{"compound": "SrMo2Si2C", "space_group": "P4/mmm, no. 123", "system": "N replacing C, 1 in 4", "method": "HSE", "density of states within about 0.4 eV of the Fermi level [states/eV per atom]": 0.305}
{"compound": "Li2CdGe", "space_group": "Fm-3m", "method": "r²SCAN", "density of states within about 0.4 eV of the Fermi level [states/eV per atom]": 0.258}
{"compound": "Fe3CoNi12", "space_group": "P4/mmm", "system": "Cu substituting for Ni (site 1 of 5), 4.17% Cu", "method": "r²SCAN", "density of states within about 0.4 eV of the Fermi level [states/eV per atom]": 0.731, "spin polarisation near the Fermi level [%]": -63.62, "net spin moment of the cell [μB]": 39.08, "largest spin moment on one atom [μB]": 3.197}
{"compound": "Sc2Pt9Zn", "space_group": "P4/mmm, no. 123", "method": "GGA-PBEsol", "density of states within about 0.4 eV of the Fermi level [states/eV per atom]": 0.660}
{"compound": "PtNi2Cu5", "space_group": "Pbam", "method": "r²SCAN", "density of states within about 0.4 eV of the Fermi level [states/eV per atom]": 0.747}
{"compound": "Mo2NiAl5", "space_group": "P4/mmm, no. 123", "system": "Re replacing Mo (next to 12 Al), 1 in 8", "method": "r²SCAN", "density of states within about 0.4 eV of the Fermi level [states/eV per atom]": 0.585}
{"compound": "Ba2Hg", "space_group": "I4/mmm, no. 139", "method": "GGA-PBEsol", "density of states within about 0.4 eV of the Fermi level [states/eV per atom]": 0.937}
{"compound": "Ni6Zn2N", "space_group": "P4/mmm", "system": "Hg substituting for Zn, 1 in 8", "method": "HISS", "density of states within about 0.4 eV of the Fermi level [states/eV per atom]": 0.385}
{"compound": "Nb2TaAu2", "space_group": "Fmmm", "method": "r2SCAN+SOC", "density of states within about 0.4 eV of the Fermi level [states/eV per atom]": 0.631}
{"compound": "MgZrGa6", "space_group": "P4/mmm, no. 123", "method": "r2SCAN+rVV10", "density of states within about 0.4 eV of the Fermi level [states/eV per atom]": 0.331}
{"compound": "AgBF5", "space_group": "P4/n, no. 85", "method": "r²SCAN", "density of states within about 0.4 eV of the Fermi level [states/eV per atom]": 0.107}
{"compound": "Co3Ga2Ge", "space_group": "Cmmm, no. 65", "method": "GGA-PBEsol", "density of states within about 0.4 eV of the Fermi level [states/eV per atom]": 0.574, "spin polarisation near the Fermi level [%]": 16.83, "largest spin moment on one atom [μB]": 0.540}
{"compound": "Ti3C2Si", "space_group": "P6_3/mmc, no. 194", "system": "Ba replacing Ti (6-fold site), 1 in 24", "method": "HSE", "density of states within about 0.4 eV of the Fermi level [states/eV per atom]": 0.262}
{"compound": "MnFe2ZnN", "space_group": "P4/mmm, no. 123", "system": "neutral N vacancy, 30-atom cell", "method": "HSE", "density of states within about 0.4 eV of the Fermi level [states/eV per atom]": 0.256, "spin polarisation near the Fermi level [%]": -39.84, "net spin moment of the cell [μB]": 54.84, "largest spin moment on one atom [μB]": 3.700}
{"compound": "Hf2Ge", "space_group": "I4/mcm", "method": "LDA (VWN)", "density of states within about 0.4 eV of the Fermi level [states/eV per atom]": 0.497}
{"compound": "D03 Fe3Ge", "system": "Cr replacing Fe (next to 8 Fe), 1 in 24", "method": "r²SCAN", "density of states within about 0.4 eV of the Fermi level [states/eV per atom]": 0.737, "largest spin moment on one atom [μB]": 2.735}
{"compound": "MgCu5", "space_group": "P6/mmm, no. 191", "system": "Mn replacing Mg, 1 in 6", "method": "HSE03", "density of states within about 0.4 eV of the Fermi level [states/eV per atom]": 0.280, "spin polarisation near the Fermi level [%]": -0.89, "net spin moment of the cell [μB]": 4.609, "largest spin moment on one atom [μB]": 4.661}
{"compound": "La3Al2O7", "space_group": "I4/mmm, no. 139", "system": "Sn replacing Al, 1 in 8", "method": "BEEF-vdW", "density of states within about 0.4 eV of the Fermi level [states/eV per atom]": 0.343}
{"compound": "SrLaGa2", "space_group": "P-1, no. 2", "method": "AM05", "density of states within about 0.4 eV of the Fermi level [states/eV per atom]": 0.867}
{"compound": "WPt14Pd", "space_group": "P4/mmm, no. 123", "method": "r²SCAN", "density of states within about 0.4 eV of the Fermi level [states/eV per atom]": 1.148}
{"compound": "VMoPt4Si6", "space_group": "Pm", "system": "neutral Pt vacancy (site 1 of 4), 24-atom cell", "method": "r²SCAN", "density of states within about 0.4 eV of the Fermi level [states/eV per atom]": 0.261}
{"compound": "cubic Mo4GaS8", "method": "optB88-vdW", "density of states within about 0.4 eV of the Fermi level [states/eV per atom]": 0.536}
{"compound": "Cu7Ge", "space_group": "Fm-3m, no. 225", "system": "neutral Ge-on-Cu antisite (next to 12 Cu), 32-atom cell", "method": "LDA", "density of states within about 0.4 eV of the Fermi level [states/eV per atom]": 0.310}
{"compound": "Fe2Si3", "space_group": "P-3m1, no. 164", "system": "neutral Si vacancy (11-fold site), 30-atom cell", "method": "mBEEF", "density of states within about 0.4 eV of the Fermi level [states/eV per atom]": 0.665}
{"compound": "Mg2AuZn3", "space_group": "R-3m, no. 166", "system": "Pb replacing Mg, 12.5% Pb", "method": "GGA-PBEsol", "remark": "doubtful", "density of states within about 0.4 eV of the Fermi level [states/eV per atom]": 0.284}
{"compound": "RuRh4", "space_group": "C2/m", "system": "neutral Ru-on-Rh antisite, 30-atom cell", "method": "HSE", "density of states within about 0.4 eV of the Fermi level [states/eV per atom]": 0.902}
{"compound": "VSn2NbS8", "space_group": "P2/m, no. 10", "system": "Cl replacing S (site 2 of 4), 1 in 16", "method": "r2SCAN+D3(BJ)", "density of states within about 0.4 eV of the Fermi level [states/eV per atom]": 0.121, "spin polarisation near the Fermi level [%]": 60.17, "net spin moment of the cell [μB]": 5, "largest spin moment on one atom [μB]": 1.718}
{"compound": "AgAl", "space_group": "I4mm", "method": "r2SCAN+D3(BJ)", "density of states within about 0.4 eV of the Fermi level [states/eV per atom]": 0.341}
{"compound": "CoPd7Pt", "space_group": "Imm2", "method": "GGA-PBEsol", "density of states within about 0.4 eV of the Fermi level [states/eV per atom]": 1.374, "spin polarisation near the Fermi level [%]": -35.71, "largest spin moment on one atom [μB]": 2.166}
{"compound": "ScRhAu2", "space_group": "I-4m2, no. 119", "system": "Cu replacing Au (site 2 of 2), 1 in 16", "method": "GGA-PBEsol", "density of states within about 0.4 eV of the Fermi level [states/eV per atom]": 0.481}
{"compound": "Sr2Pd3AlSi4", "space_group": "C222, no. 21", "system": "Pt replacing Pd (5-fold site), 1 in 9", "method": "r²SCAN", "density of states within about 0.4 eV of the Fermi level [states/eV per atom]": 0.348}
{"compound": "Fe3GeTe2", "space_group": "P6_3/mmc, no. 194", "method": "r2SCAN+D3(BJ)", "density of states within about 0.4 eV of the Fermi level [states/eV per atom]": 0.571, "spin polarisation near the Fermi level [%]": -13.17, "largest spin moment on one atom [μB]": 2.826, "experiment": "ordered moment = 1.625 μB (for Fe, saturation moment per Fe at 0 K)"}